I$_6$Mg$_2$Pb (space group P$\bar{3}$m1), (10$\bar{1}$0) facet by r2SCAN+rVV10 → γ$_{surf}$ 0.24 J m⁻²
GeIr$_4$Rh$_6$ (space group C2/m) by r2SCAN → enthalpy of formation -0.07 eV/atom
Ni9S10 (space group P-3m1) by PBE → magnetic moment per atom 0.00 μ_B/atom
Ni3Cu2Be5Ga2 (space group I4mm) by r2SCAN → density 6.56 g/cm³, energy above the convex hull of competing phases 53 meV/atom, cohesive energy (E$_{coh}$) 4.13 eV/atom, density of states at the Fermi energy 0.32 per eV per atom
Ac3Au2Si2 (space group Immm) by r2SCAN → energy above the convex hull of competing phases 42 meV/atom, density of states at the Fermi energy 0.54 per eV per atom
CdCs$_4$O$_3$ (space group C2/c), O self-interstitial (O$_{\mathrm{i}}$) by r2SCAN → single-atom oxygen binding energy in the host 0.64 eV, relaxation volume of one O interstitial 8.7 Å3, M$_{tot}$(host cell + one O atom) − M$_{tot}$(host cell) 0.00 Bohr magnetons
BaPd$_2$Sb$_2$ (space group I4/mmm), (112) facet by r2SCAN+rVV10 → γ$_{surf}$ 0.81 J m⁻²
AuBiPd$_8$ (space group P4/m) by r2SCAN+rVV10 → average volume per atom 15.8 A^3/atom
BiN$_2$O$_8$Tl (space group P222$_1$) by HSE06 → calculated band gap 2.60 eV
F$_{10}$Pb$_4$Zn (space group I4/mmm) by r2SCAN → enthalpy of formation -2.55 eV/atom
GaSb grown in a hydrogen ambient (10^−1 bar, 700 °C, anion share 0.38) with Zn at a doping level of 10^20.6 cm⁻³ and given a post-growth anneal at 400 °C by VASP (PBEsol) → log10 of the hole concentration in cm⁻³ 20.60
half-Heusler HfIrSb (space group F$\bar{4}$3m) by r2SCAN+rVV10 → magnetic moment per atom 0.00 μ_B/atom
CaGeNi (space group Pnma), (001) facet, no spin by r2SCAN → work function Φ 3.04 eV
10 µm of 3C-AlGaN2, doped to 1e16 cm⁻³ by PBE bands corrected to HSE06 with PBE electron-phonon scattering, in energy-diffusion and device equations → BV 1990 V, critical breakdown field 3.03 MV/cm
SbTeY (space group I4/mmm) by r2SCAN+rVV10 → magnetic moment per atom 0.00 μ_B/atom
Sc$_2$Se$_4$Sr (space group Pnma) by the study of doping limits (r2SCAN+rVV10, against HSE06's band edges) → p-type pinning energy relative to the VBM -0.73 eV, n-type Fermi-level pinning position below the conduction band edge -0.46 eV
Ba$_2$F$_6$Zn (space group Cmce) by PBEsol → calculated lowest direct bandgap 4.93 eV
LaN$_5$Th$_3$ (space group P3m1) by r2SCAN → average volume per atom 18.1 A^3/atom
Ga$_2$LiTe$_4$ (space group P$\bar{3}$m1), element: Te by r2SCAN, initial state alone → average Te 3d5/2 binding energy in the initial-state approximation 571.76 eV, span of 3d5/2 core-level energies over all tellurium sites without final-state effects 0.78 eV
ClPbRbSnTe$_2$ (space group Pmn2$_1$) by a learned potential, on slabs that it relaxed and DFT didn't → Wulff-averaged surface energy from slabs optimized by a machine learning interatomic potential without DFT relaxation 0.22 J m⁻², fractional contribution of the dominant facet family to the Wulff surface area, using MLFF-relaxed rather than DFT-relaxed slabs 55 %, flatness of the Wulff polyhedron based on surface slabs relaxed only with a machine-learned force field 2.41, Wulff shape elongation (MLIP-relaxed slabs, no DFT relaxation) 1, ECS sphericity from MLFF-relaxed slabs without DFT relaxation 0.78
Cd (space group P-3m1) by r2SCAN+rVV10 → calculated band gap 0.00 eV [experiment: Cd (P63/mmc): band gap 0 eV (a metal, no gap)]
AlClO (space group Pmmn) by DD-r2SCANH → calculated band gap 9.41 eV
MoTaW (space group Fmm2) by r2SCAN+rVV10 → density 15.67 g/cm³, cohesive energy (E$_{coh}$) 7.66 eV/atom, density of states at the Fermi energy 0.45 per eV per atom
WS2: monolayer WS2 with 1 S and 3 H added, structure da696d by our DFT code (PBEsol) → energy change from the start -2.53 eV